## ordered CdTe0.75Se0.25 (Pmm2)
HSE06 with spin-orbit coupling results
HSE06+SOC band gap: 1.15 eV
HSE06 spin splitting at the valence band maximum: 0.000 meV
linear spin-splitting coefficient at the valence band maximum (HSE06): 0.05 eV Å
HSE06 Rashba fraction of the VBM spin texture: 1 %
single-axis spin fraction at the valence band edge in HSE06: 58 %
HSE06 overall share of valence-band-edge spins along a single axis: 58 %

## BiMg4Ga7Sn4N16 (I-4)
HSE06 with spin-orbit coupling results
HSE06+SOC band gap: 0.47 eV
HSE06 spin splitting at the valence band maximum: 0.000 meV
linear spin-splitting coefficient at the valence band maximum (HSE06): 0.01 eV Å
HSE06 Rashba fraction of the VBM spin texture: 0.00 %
HSE06 spin splitting at the conduction band minimum: 0.000 meV
linear-in-k spin-splitting parameter of the conduction band edge from HSE06: 0.00 eV Å

## ordered PbZr0.5Ti0.5O3 (I4mm)
HSE06 with spin-orbit coupling results
HSE06+SOC band gap: 3.11 eV
HSE06 spin splitting at the valence band maximum: 12 meV
linear spin-splitting coefficient at the valence band maximum (HSE06): 0.41 eV Å
HSE06 Rashba fraction of the VBM spin texture: 84 %
single-axis spin fraction at the valence band edge in HSE06: 87 %
HSE06 overall share of valence-band-edge spins along a single axis: 50 %

## FeSi-type RuSi (P213)
HSE06 with spin-orbit coupling results
HSE06+SOC band gap: 0.65 eV
HSE06 spin splitting at the valence band maximum: 114 meV
HSE06 spin splitting at the conduction band minimum: 67 meV
ΔE_valley (VBM, HSE06): 114 meV
HSE06+SOC band gap indirectness (E_dir − Eg): 0.11 eV
measured: band gap = 0.26 eV (electrical transport)

## ordered BeSn0.5Si0.5As2 (I-4)
HSE06 with spin-orbit coupling results
HSE06+SOC band gap: 1.20 eV
spin-orbit split-off energy ΔSO (HSE06): 0.350 eV
HSE06 spin splitting at the valence band maximum: 0.000 meV
linear spin-splitting coefficient at the valence band maximum (HSE06): 0.06 eV Å
HSE06 Rashba fraction of the VBM spin texture: 0.00 %
HSE06 spin splitting at the conduction band minimum: 0.000 meV

## sodium barium iridium hydride (NaBaIrH6) (F-43m)
HSE06 with spin-orbit coupling results
HSE06+SOC band gap: 4.18 eV
spin-orbit split-off energy ΔSO (HSE06): 0.596 eV
HSE06 spin splitting at the valence band maximum: 0.000 meV
linear spin-splitting coefficient at the valence band maximum (HSE06): 0.00 eV Å
HSE06 Rashba fraction of the VBM spin texture: 0.00 %
HSE06 spin splitting at the conduction band minimum: 7 meV

## Ag2HgGeTeSe3 (Cm)
HSE06 with spin-orbit coupling results
HSE06+SOC band gap: 0.32 eV
HSE06 spin splitting at the valence band maximum: 18 meV
linear spin-splitting coefficient at the valence band maximum (HSE06): 0.98 eV Å
HSE06 Rashba fraction of the VBM spin texture: 76 %
single-axis spin fraction at the valence band edge in HSE06: 92 %
HSE06 overall share of valence-band-edge spins along a single axis: 85 %

## Pb2MgTeO6 (Fm-3m)
HSE06 with spin-orbit coupling results
HSE06+SOC band gap: 3.82 eV
HSE06 spin splitting at the valence band maximum: 0.000 meV
linear spin-splitting coefficient at the valence band maximum (HSE06): 0.00 eV Å
HSE06 Rashba fraction of the VBM spin texture: 0.00 %
HSE06 spin splitting at the conduction band minimum: 0.000 meV
linear-in-k spin-splitting parameter of the conduction band edge from HSE06: 0.00 eV Å

## Zn2GaO2N (Cmc21)
HSE06 with spin-orbit coupling results
HSE06+SOC band gap: 2.50 eV
HSE06 spin splitting at the valence band maximum: 0.000 meV
linear spin-splitting coefficient at the valence band maximum (HSE06): 0.12 eV Å
HSE06 Rashba fraction of the VBM spin texture: 66 %
single-axis spin fraction at the valence band edge in HSE06: 97 %
HSE06 overall share of valence-band-edge spins along a single axis: 96 %